At the DFT (PBE) level, NiBSe (No. 198) shows a theoretical density of 6.43 g/cc, a decomposition energy (negative if stable) of 586 meV atom⁻¹, an atomisation energy per atom of 4.19 eV/atom and an electronic density of states at the Fermi level N(E_F) of 0.56 per eV per atom. At the r2SCAN meta-GGA level, ZrCoAl intermetallic (No. 63) shows an average volume per atom of 15.6 Å^3/atom. According to r2SCAN+U fit to orders, Monte Carlo, rhombohedral lanthanum nickel manganese oxide (No. 148) (transition: Curie) has a Curie point from a fit to magnetic orderings of 257 K. When La2NiMnO6 (double perovskite) is measured, the Curie temperature is 275 K. According to DFT (PBE), the strontium uranium sulfide SrU2S4 (No. 122) has a net magnetization of 0.86 Bohr magnetons per atom. At the r2SCAN meta-GGA level, the sodium mercury palladium fluoride Na4HgPdF8 (No. 65) shows an E_form of -2.30 eV/atom. According to r2SCAN meta-GGA, hollandite-type RbCr4O8 has a largest site-resolved magnetic moment of 1.95 μ_B, a magnetic polarization J of 0.74 T, a Fermi-level spin polarization magnitude of 100 % and an E(lowest non-FM order) − E(FM) of 25 meV per magnetic atom. According to r2SCAN+U, the gadolinium manganese vanadium oxide GdMn3V4O12 (No. 204) has a net magnetization of 0.65 Bohr magnetons per atom. According to r2SCAN+rVV10, MgAl2Te2Cl2 (No. 156) has an average volume per atom of 27.7 Å^3/atom. According to r2SCAN meta-GGA, KFeIO6 (No. 149) has a theoretical density of 4.04 g/cc, a decomposition energy (negative if stable) of 1 meV atom⁻¹ and an atomisation energy per atom of 3.67 eV/atom. At the r2SCAN+rVV10 level, the protactinium rhodium antimonide Pa2RhSb4 (No. 115) shows an average volume per atom of 24.8 Å^3/atom. At the r2SCAN meta-GGA level, LiYSn intermetallic (No. 189) shows an E_form of -0.76 eV/atom. At the r2SCAN meta-GGA level, delafossite LaCuO2 shows a theoretical density of 5.38 g/cc, a decomposition energy (negative if stable) of 19 meV atom⁻¹ and an atomisation energy per atom of 5.87 eV/atom. At the r2SCAN0 level, cesium fluoborate (CsBF4) (No. 141) shows an average volume per atom of 16.9 Å^3/atom. Experiment gives CsBF4 (Pnma) a volume of 18.12 Å³/atom (diffraction). At the r2SCAN meta-GGA level, the zirconium tantalum nitride ZrTaN2 (No. 194) shows an average volume per atom of 11.2 Å^3/atom. At the r2SCAN+rVV10 level, the sodium mercury oxide Na2HgO2 (No. 139) shows a shear modulus G of 25 GPa and a modulus of elasticity of 65 GPa. According to a learned potential, harmonic, on a structure that the potential relaxed and DFT didn't, the chromium iron tin germanide CrFe2SnGe2 (No. 65) has a lowest Γ-point optical phonon frequency from a machine-learned potential (negative if imaginary) of 89 cm-1, a MLIP highest zone-center phonon frequency without the non-analytical correction of 329 cm-1, a lowest cell-doubling zone-boundary phonon frequency (MLIP, imaginary modes shown as negative) of 51 cm-1, an imaginary soft-mode frequency from an ML potential (most negative value, 0 if none) of 0 cm-1, an upper limit of the phonon spectrum predicted by an ML potential of 329 cm-1 and an average phonon frequency from a machine-learning interatomic potential of 190 cm-1. At the r2SCAN meta-GGA level, GdCo2In intermetallic (No. 51) shows a net magnetization of 0.00 Bohr magnetons per atom. At the r2SCANh level, lutetium sesquioxide (Lu2O3) (No. 167) shows an average volume per atom of 13.6 Å^3/atom. Experimentally, Lu2O3 (I213) has a volume of 14.02 Å³/atom (diffraction). According to r2SCAN meta-GGA, the niobium cobalt silicide Nb4Co4Si7 (No. 139) has a net magnetization of 0.00 Bohr magnetons per atom. At the r2SCAN+rVV10 level, the thallium silver iodide TlAgI2 (No. 140) shows a net magnetization of 0.00 Bohr magnetons per atom. According to r2SCANh, CsBi2O3I (No. 160) has a net magnetization of 0.00 Bohr magnetons per atom. According to DFT (PBE), the lead tin fluoride Pb2SnF6 (No. 12) has a calculated smallest direct band-gap energy E_g,dir of 3.79 eV. At the r2SCAN+rVV10 level, the chromium vanadium iodide Cr2V3I12 (No. 12) shows a theoretical density of 5.26 g/cc, a decomposition energy (negative if stable) of 46 meV atom⁻¹ and an atomisation energy per atom of 3.05 eV/atom. According to r2SCAN meta-GGA, the scandium iron iridium boride Sc2FeIr5B2 (No. 127) has a largest site-resolved magnetic moment of 3.40 μ_B, a magnetic polarization J of 0.40 T, a Fermi-level spin polarization magnitude of 29 % and an E(lowest non-FM order) − E(FM) of 11 meV per magnetic atom. At the r2SCAN meta-GGA level, BaRu4Sb12 (Im-3) (no spin) shows an average volume per atom of 24.3 Å^3/atom. According to DFT (PBE), the silver manganese fluoride AgMnF4 (No. 2) has an E(lowest non-FM order) − E(FM) of 8.4 meV per magnetic atom. According to HSEsol, K4ZnP2 (R-3m) has a calculated smallest direct band-gap energy E_g,dir of 1.68 eV, a theoretical density of 2.02 g/cc and a decomposition energy (negative if stable) of -60 meV atom⁻¹. According to r2SCAN+rVV10, K2ReBr2Cl4 (I4/mmm) has an E_form of -1.48 eV/atom. According to r2SCAN meta-GGA, Re2NiIr intermetallic (No. 63) has an incompressibility of 359 GPa. According to DFT (PBE), Cs3Cr2Br3Cl6 (No. 160) has a theoretical density of 3.45 g/cc, a decomposition energy (negative if stable) of 18 meV atom⁻¹ and an atomisation energy per atom of 3.14 eV/atom. At the DFT (PBE) level, nickel monoboride (NiB) (No. 141) shows a theoretical density of 7.12 g/cc, a decomposition energy (negative if stable) of 18 meV atom⁻¹, an atomisation energy per atom of 5.73 eV/atom and an electronic density of states at the Fermi level N(E_F) of 0.67 per eV per atom. When NiB (CrB type, Cmcm) is measured, the density is 7.13 g/cm³. According to r2SCANh, NaMg2NSe (No. 123) has a calculated smallest direct band-gap energy E_g,dir of 1.21 eV, a theoretical density of 3.43 g/cc and a decomposition energy (negative if stable) of 232 meV atom⁻¹.